Calculated properties

SrAl2O4 (P6322) / r2SCAN / net moment 0.00 μB/atom
Ge in Si(001) (strain −3%, Δμ_Sb = −0.12 eV) / VASP (PBE) / surface energy 0.466 J/m² / clearing potential -0.811 eV / distance to a phase boundary 0.69 eV / segregation energy -0.104 eV
zinc-blende CuI / HSE06 / theoretical band gap 2.67 eV; vs experimental value: band gap 3.06 eV (sphalerite, 298 K)
barium palladium silicide (BaPd₂Si) (Pnma) / r2SCAN / energy of formation -0.65 eV/atom
NaMgAlF6 (P-6c2) / r2SCAN / energy of formation -3.67 eV/atom
InBr2F (C2/m) / r2SCAN+rVV10 / density 4.33 g/cm³ / energy above competing phases 51 meV/atom / cohesive energy 3.19 eV/atom
La-Ti-Pb-Bi compound LaTi₃PbBi₃ (Fmmm) / r2SCAN / volume 24.7 Å³/atom
thallium tungsten oxide (Tl₂WO₄) (P3̄m1) / r2SCAN+rVV10 / energy of formation -1.75 eV/atom; vs experimental value: Tl2WO4 (phase not stated): formation enthalpy -1159 kJ/mol (298 K)
Nd₄O₄Se₃ (Amm2) / r2SCAN / density 6.60 g/cm³ / energy above competing phases -21 meV/atom; vs experimental value: density 6.86 g/cm³ (X-ray density)
cobalt aluminum oxide (CoAlO₃) (R3c) / r2SCAN / volume 8.5 Å³/atom
SnB2O3F2 (P31m) / r2SCAN+rVV10 / energy of formation -2.57 eV/atom
Na5InO4 (Pmmn), neutral In vacancy / r2SCAN / change of the net moment by a vacancy 1 μB
thulium vanadium oxide (TmVO₄) (I4₁/amd) / r2SCAN / volume 12.8 Å³/atom; vs experimental value: volume 12.66 Å³/atom (diffraction)
barium nickel gallium silicide (Ba₂Ni₂Ga₃Si) (Cm) / r2SCAN / volume 21.5 Å³/atom
Ni-Pt-Al compound NiPtAl₂ (Fm3̄m), (1 1 0)-oriented surface / RPBE / adsorption energy of Cl by RPBE -0.84 eV / adsorption energy of OH by RPBE -0.65 eV / adsorption energy of Cl less that of OH by RPBE -0.18 eV
In₂PAs strained by −1% and capped with AlSb, cation layer first / our DFT code (LDA) (remark: positive if it keeps its carrier in the second material) / valence band offset -0.480 eV / conduction band offset 1.20 eV
RhSeI (P6₃mc) / vdW-DF3-opt2 / volume 24.2 Å³/atom
cesium zirconium oxide (Cs₂ZrO₃) (Cmcm) / r2SCAN / density 5.15 g/cm³ / energy above competing phases -70 meV/atom / cohesive energy 5.26 eV/atom; vs experimental value: density 5.2 g/cm³ (orthorhombic, theoretical (X-ray) density)
magnesium gallium boride (Mg₄Ga₃B₆) (R3̄m) / r2SCAN / volume 12.1 Å³/atom
SrCuBi (P63/mmc) / r2SCAN+rVV10 / density 7.34 g/cm³ / energy above competing phases 40 meV/atom / cohesive energy 3.51 eV/atom / states at Fermi level 0.01 per eV per atom
Hf-Zr compound HfZr₂ (P6/mmm), (101̄2)-oriented surface / r2SCAN / surface energy 2.09 J/m2
potassium palladium telluride (K₂PdTe₂) (Immm) / r2SCAN+rVV10 / net moment 0.00 μB/atom
BaCl2·H2O (Pnma) / r2SCAN / depth of the self-trapped hole's level 3.07 eV / hole self-trapping energy 1.04 eV
Ru: the Ru(0001) surface with 2 O and 1 H added, structure bc2d7a / our DFT code (PBEsol) / energy from the start -0.37 eV